Calculated properties

the SrAg4 (100) surface in I4/mmm (8.6 Å thick layer) was studied in DFT (LDA) (remark: doubtful), where its DOS within ~0.2 eV of EF equals 0.393 states/eV per atom.
A sheet of SbSeCl in P3m1 (1 layer) was studied in HSE06+D3(BJ), where its calculated minimum vertical band gap equals 2.353 eV.
NbPd2 in I4/mmm was studied in mBEEF, where its DOS within ~0.2 eV of EF equals 0.532 states/eV per atom and its mean magnitude of the group velocity on the Fermi surface equals 4.049 10⁵ m/s.
Within DFT-PBEsol, the Hf2ZrIrAu2Al3 (010) surface in Amm2 (17.5 Å thick layer) is found to have a DOS within ~0.2 eV of EF of 0.557 states/eV per atom.
Within HISS, the In3Ga2P2As3 (010) surface in Cm (8.2 Å thick layer) (remark: doubtful: it includes the strain energy of another functional's geometry) is found to have a surface formation energy of 0.7 J m⁻².
The Sb_Ge defect in BaMg2Zn2Ge2 in R-3m (1 of 8 replaced) was studied in SOGGA (remark: doubtful: it includes the strain energy of another functional's geometry), where its energy of substitution equals 0.0 eV.
Within PET-OMat-S (machine-learned potential), the Cr_Al defect in D019 Ti3Al (1 of 6 replaced) is found to have an energy of substitution of 1.8 eV.
the MnZnF4 (010) surface in P21/c (4.8 Å thick layer) was studied in DFT-HSE06 (remark: not the ground state), where its calculated bandgap equals 4.4 eV.
Rb2KOCl in Cmcm was studied in DFT-HSE06, where its calculated minimum vertical band gap equals 2.466 eV.
Within DFT-PBEsol, Sc4Rh2Ga in R-3m is found to have a C33 of 146.6 GPa, a C44 of 44.14 GPa, a Poisson's ratio from the Hill-averaged bulk and shear moduli of 0.375, a polycrystalline longitudinal elastic wave velocity vl of 5.008 km/s, a polycrystalline transverse sound velocity of 2.243 km/s and a θD from the mean sound velocity of 284.1 K.
Within DFT-HSE06, the InMnF3 (100) surface in C2/m (10.8 Å thick layer) (remark: not the ground state) is found to have a calculated bandgap of 3.3 eV.
the laurionite-type SrHOI (010) surface (8.4 Å thick layer) was studied in DFT-PBEsol, where its E_vac − E_CBM equals 1.7 eV.
The (10-10) surface of Rh2Pd7 in P-31m (8.2 Å film) was studied in PET-MAD-S 1.6 (machine-learned potential), where its surface formation energy equals 2.1 J m⁻².
Within DFT-PBEsol, Co substituting for Pt (10-fold site) in YScPt2 in P21/m (1 in 16) is found to have a DOS within ~0.4 eV of EF of 0.551 states/eV per atom.
Within DFT-r2SCAN, Pt3PdCo2Si6 in Pmm2 is found to have a volume per atom of 13 Å3/atom.
Within DFT-PBEsol, Ca5MgS6 in C2/m is found to have a harmonic average of the effective mass of holes over crystal directions of 0.477 mₑ.
the Y5RhAu4 (110) surface in P4/mmm (5.0 Å thick layer) was studied in DFT-r2SCAN, where its surface formation energy equals 1.1 J m⁻².
Hf4ZrS9Te in P3m1 was studied in HSE12, where its DOS within ~0.4 eV of EF equals 0.137 states/eV per atom.
The Hf_Zr^0 defect in HfZrCTe in P-3m1 (32-atom supercell, elemental reference states) was studied in DFT-r2SCAN, where its energy of formation equals 0.2 eV.
In experiments on USb (Fm-3m), the volume is 29.45 Å³/atom (diffraction). Within DFT (LDA), rock-salt USb is found to have a volume per atom of 28 Å3/atom.
Within DFT-r2SCAN, the Ge_Cd defect in CdCN2 in R-3m (1 of 16 replaced) is found to have an energy of substitution of 1.6 eV.
Within PBEsol+D3(BJ), Au3Al3SeS5 in Cm is found to have an electron effective mass m* of 0.33 mₑ.
The Hf_Co defect in face-centered cubic Co (Hf doping level: 12.5%) was studied in DFT-r2SCAN, where its a-axis length equals 3.634 angstrom, its doped-site bond distance d_avg, averaged over the 12 nearest neighbours equals 2.569 angstrom and its volume change per atom equals 10.56 %.
Within DFT-PBEsol, Ti3Co2Cu in P4/mmm is found to have a DOS within ~0.2 eV of EF of 1.182 states/eV per atom and a largest single-site spin moment (m_max) of 0.000 μ_B.
Within LC-ωPBE, the v_O^0 defect (next to 3 Zn) in KNaZn3O4 in Cm (27-atom supercell) is found to have a calculated widest DOS gap near the Fermi level EF of 7.818 eV and a calculated HOMO-LUMO gap of 7.818 eV.
An ultrathin sheet of beta-TeI (layer count 2) was studied in rVV10, where its E_vac − E_CBM equals 5.1 eV.
Within DFT-r2SCAN, the v_Zr^0 defect (site 1 of 3) in Hf2Zr5C7 in R-3m (42-atom supercell, elemental reference states) is found to have an energy of formation of 9.8 eV.
Within N12, Si6CGe5 in Pm is found to have a DOS within ~0.4 eV of EF of 0.072 states/eV per atom.
Within EAM (force field), PdNiCu4 in P4/mmm (remark: doubtful: it relaxed to a cell whose proportions differ from the given one's by over 8%) is found to have a shear modulus (VRH average) of 43.82 GPa, a Hill Young's modulus EH of 118.3 GPa, a C11 of 207.5 GPa, a C12 of 67.06 GPa, a C13 of 116.7 GPa and a C33 of 171.5 GPa.
An ultrathin sheet of Ta2MoS5Se was studied in DFT-PBEsol (remark: doubtful), where its work function φ equals 5.8 eV.
The v_Na^0 defect (site 2 of 2) in Na2ScCrSe4 in P2/m (32-atom supercell, elemental reference states) was studied in r2SCAN+rVV10 (remark: doubtful: it includes the strain energy of another functional's geometry), where its energy of formation equals 3.0 eV.
Within DFT-HSE06, the (100) surface of TiBi2 in Fddd (8.6 Å film) is found to have a work function φ of 4.3 eV.